Simulation summary

[PBE+U] K₁₄Co₂O₉ (space group P3̄, #147): largest local magnetic moment (spin contribution) = 2.640 μ_B
[rev-vdW-DF2] MnPS₃ (manganese phosphorus trisulfide) (space group C2/m, #12), (001) plane strained biaxially by +3%: largest local magnetic moment (spin contribution) = 4.208 μ_B, elastic strain energy = 13.51 meV per atom, mean in-plane stress (negative in compression) = 3.575 GPa [measured: unstrained MnPS3 (monoclinic layered, antiferromagnetic, C2/m): ordered moment = 4.43 μB (for Mn, neutron powder diffraction)]
[DFT-PBEsol] ilmenite-type manganese metagermanate (space group R3̄, #148), (0001) plane strained biaxially by +2.4%: largest local magnetic moment (spin contribution) = 4.398 μ_B, mean in-plane stress (negative in compression) = 8.290 GPa [measured: unstrained MnGeO3 (R-3): ordered moment = 4.6 μB (for Mn, 4.2 K, time-of-flight neutron powder diffraction)]
[BLYP] HfTi₂VO₈ (space group Pm, #6), [100] axis strained by +2.4%, remaining dimensions unchanged: largest local magnetic moment (spin contribution) = 0.988 μ_B
[LDA+U] MnAs2O6 (space group P-31m): largest local magnetic moment (spin contribution) = 4.318 μ_B
[DFT-PBE] orthorhombic chromium vanadate (space group Cmcm, #63), [001] axis strained by -1.5%, remaining dimensions unchanged: largest local magnetic moment (spin contribution) = 2.293 μ_B, elastic strain energy = 1.521 meV per atom, uniaxial stress (tension positive) = -2.534 GPa [measured: unstrained CrVO4 (Cmcm): ordered moment = 2.1 μB (powder, for Cr, 4.2 K, low-resolution neutron diffraction)]
[rev-vdW-DF2] Mn2P2S3Se3 (space group Cm), -1.5% biaxial strain in the (001) plane, other dimensions held: largest local magnetic moment (spin contribution) = 4.114 μ_B, elastic strain energy = 4.022 meV per atom, mean in-plane stress (negative in compression) = -1.939 GPa [measured: unstrained MnPS1.5Se1.5 (alloy, layered rhombohedral, MnPSe3 type, R-3): ordered moment = 4.37 μB (for Mn, 15 K, neutron magnetic PDF)]
[DFT-PBEsol] Fe₂CoPt₂ (space group I4mm, #107): largest local magnetic moment (spin contribution) = 2.725 μ_B
[DFT (r2SCAN)] Ba₃Fe₂TiO₈ (space group Ama2, #40): largest local magnetic moment (spin contribution) = 3.950 μ_B
[DFT-PBE] Lu₂Co₁₂P₇ (space group P6̄, #174): largest local magnetic moment (spin contribution) = 0.740 μ_B
[DFT (LDA)] Sr₂RuTiO₆ (space group P4/mmm, #123) (remark: doubtful): largest local magnetic moment (spin contribution) = 0.145 μ_B
[RPBE] HgMnS₂ (space group Cm, #8): largest local magnetic moment (spin contribution) = 4.460 μ_B
[WC] MnP-type iron monophosphide (space group Pnma, #62), (010) plane strained biaxially by +1%: largest local magnetic moment (spin contribution) = 0.561 μ_B [measured: unstrained FeP (MnP type, Pnma): ordered moment = 0.41 μB (for Fe, double helix)]
[PBE+U] RbMnB₃F₁₂ (space group Cm, #8): largest local magnetic moment (spin contribution) = 4.700 μ_B
[PBE+U] FeI2O6 (space group P21): largest local magnetic moment (spin contribution) = 3.750 μ_B
[DFT (r2SCAN)] MnNiV2O6 (space group P-1): largest local magnetic moment (spin contribution) = 4.430 μ_B
[PBE+U] Cr2MnF12 (space group I-42d): largest local magnetic moment (spin contribution) = 4.620 μ_B
[DFT (r2SCAN)] K2Ti7Mn2O19 (space group C2/m): largest local magnetic moment (spin contribution) = 2.890 μ_B
[PBE+U] FeGaAlO4 (space group Imma): largest local magnetic moment (spin contribution) = 3.730 μ_B
[PBE+U] Co₄InFeO₇ (space group P6₃/mmc, #194): largest local magnetic moment (spin contribution) = 4.300 μ_B
[PBE+U] LiMnO₂ (lithium manganese(III) oxide) (space group P1̄, #2): largest local magnetic moment (spin contribution) = 3.316 μ_B [measured: LiMnO2 (Pmmn): ordered moment = 3.69 μB (for Mn, at 11 K, by neutron diffraction, on a powder)]
[DFT (LDA)] YCrO₃ (yttrium chromite) (space group R3̄c, #167), (0001) plane strained biaxially by -1%: largest local magnetic moment (spin contribution) = 2.450 μ_B [measured: unstrained YCrO3 (Pnma): ordered moment = 2.96 μB (for Cr, 4.2 K)]
[DFT-PBEsol] BaNiSe2 (space group R-3m), +1% biaxial strain in the (0001) plane: largest local magnetic moment (spin contribution) = 1.114 μ_B, elastic strain energy = 1.229 meV per atom, mean in-plane stress (negative in compression) = 0.870 GPa
[PBE+U] Mg8GdNi4 (space group I4/mmm): largest local magnetic moment (spin contribution) = 7.000 μ_B
[DFT (r2SCAN)] CoNiZn₂O₄ (space group C2/m, #12): largest local magnetic moment (spin contribution) = 2.660 μ_B
[rSCAN] VAl₃O₆ (space group R3, #146), (0001) plane strained biaxially by -3%: largest local magnetic moment (spin contribution) = 1.826 μ_B
[HSEsol] CaTiAsBr (space group Pmm2, #25): largest local magnetic moment (spin contribution) = 1.557 μ_B
[DFT-PBEsol] cubic potassium manganese fluoride (remark: not the ground state): largest local magnetic moment (spin contribution) = 4.460 μ_B [measured: ordered moment = 5.1 μB (perovskite, for Mn, neutron diffraction)]
[DFT (r2SCAN)] ε-LiV₂O₅: largest local magnetic moment (spin contribution) = 0.575 μ_B
[hybrid DFT (HSE06)] VNbS₄, nanosheet: largest local magnetic moment (spin contribution) = 1.489 μ_B
[DFT-PBE] η-Mo₃Co₃C: largest local magnetic moment (spin contribution) = 1.140 μ_B
[DFT (r2SCAN)] SrCrOF4 (space group Fdd2): largest local magnetic moment (spin contribution) = 2.140 μ_B